| compound | space group | system | method | remark | result | measured |
|---|---|---|---|---|---|---|
| rock-salt lanthanum monotelluride | - | - | r2SCAN meta-GGA | - | atomic volume 34.1 Å³/atom | volume 33.11 Å³/atom (diffraction) |
| Cd2SSe | P4/mmm | (110) surface, film 8.3 angstroms in thickness | DFT-LDA | doubtful: it includes the strain energy of another functional's geometry | surface energy γ 0.46 J m-2 | - |
| Sc3Y2N5 | I4/mmm | neutral N vacancy (next to 1 Sc and 5 Y), 50-atom cell, from the pure elements | DFT (PBE) | - | E_form 2.97 eV | - |
| ScGeSbTe4 | - | ultrathin sheet | DFT (PBEsol) | doubtful | CBM depth below vacuum 4.45 eV | - |
| Zn4Te3S | P-43m | - | DFT (PBEsol) | - | calculated bandgap energy 1.02 eV | - |
| BaSrZrSnO6 | I4/mmm | - | rigid-ion Morse (force field) | doubtful: the cell and its end members may not have kept one structure | alloy formation enthalpy from the P4/mmm parent compounds Ba2ZrSnO6 and Sr2ZrSnO6 1.242 meV atom⁻¹ | - |
| ZnInAlS4 | R3m | (11-20) surface, film 4.0 angstroms in thickness | HSE06 hybrid DFT | - | calculated smallest direct gap 2.701 eV | - |
| WSSe | P-3m1 | ultrathin sheet, number of layers: 2 | HSEsol | - | CBM depth below vacuum 3.36 eV | - |
| SnSb2Te4 | R-3m | ultrathin sheet, number of layers: 2 | LAK | - | CBM depth below vacuum 4.14 eV | - |
| ZrTiO4 (zirconium titanate) | Pmn21 | (100) surface, film 5.8 angstroms in thickness | optB88-vdW | - | VBM depth below vacuum 7.75 eV | - |
| L12 Pd3Fe | Pm-3m | (111) surface, film 4.4 angstroms in thickness | DFT (PBEsol) | - | net spin moment 1.04 Bohr magnetons per atom | - |
| WTi3O8 | C222 | - | DFT (PBEsol) | doubtful | N(E) within ~0.4 eV of EF 0.507 states/eV per atom; spin polarization near the Fermi level 35.46 % | - |
| Ni2Zn3Si | Fd-3m | neutral Zn vacancy, 24-atom cell, from the pure elements | DFT (PBE) | - | E_form 1.21 eV | - |
| Cs2PtC2 | P-3m1 | (11-20) surface, film 5.8 angstroms in thickness | r2SCAN meta-GGA | - | CBM depth below vacuum 0.31 eV | - |
| In2ClBr | Amm2 | ultrathin sheet, thickness 1 layer | GLLB-SC | - | effective mass of electrons 0.36 m_0 | - |
| LiIr | P-6m2 | - | DFT-LDA | - | N(E) within ~0.2 eV of EF 0.606 states/eV per atom | - |
| MgZn7O8 | P3m1 | P substituting for O (site 7 of 8), 1 in 24 | PBE0 | - | calculated widest DOS gap near the Fermi level EF 1.007 eV; calculated occupied-unoccupied gap 0.000 eV; cell spin magnetic moment 1 Bohr magnetons; maximum local spin moment 0.292 Bohr magnetons | - |
| Al5PAs3Sb | Imm2 | (010) surface, film 4.1 angstroms in thickness | DFT (PBE) | - | CBM depth below vacuum 3.68 eV | - |
| SnGeSe2 | Pmc21 | sheet, 3 layers | r2SCAN+rVV10 | doubtful | VBM depth below vacuum 4.95 eV | - |
| alpha-SnO | P4/nmm | sheet, 2 layers | DFT-LDA | - | CBM depth below vacuum 3.95 eV | SnO (P4/nmm): electron affinity 3.8 eV (printed film about 4 nm thick, UPS) |
| HgZnSeTe | R3m | - | HSEsol | - | calculated smallest direct gap 0.486 eV | - |
| Ge3Si3N8 | Cc | Si_Ge^× (site 1 of 3), 28-atom host supercell, chemical potentials taken from the elemental phases | SCAN | doubtful: it includes the strain energy of another functional's geometry | E_form -2.42 eV | - |
| MnNbAs2 | P-3m1 | (11-20) surface, film 5.1 angstroms in thickness | DFT (PBEsol) | - | net spin moment 0.91 Bohr magnetons per atom | - |
| GaAlB4N6 | Cm | Sn_Al, 1-in-6 replacement | DFT (PBE) | - | substitution energy E_sub 7.98 eV | - |